First-principles data

Formula & Symmetry & Case & Theory & Harmonic average of the effective mass of holes over crystal directions [mₑ] & Strain energy [meV atom⁻¹] & Average in-plane stress (σ_xx + σ_yy)/2 (tensile > 0) [GPa] & observed \\
\hline
zinc-blende CdTe & F-43m & +3.6% biaxial strain in the (001) plane & PBE & 0.101 & 10.31 & 1.232 & unstrained CdTe (F-43m): hole mass = 0.72 mₑ (of the heavy hole) \\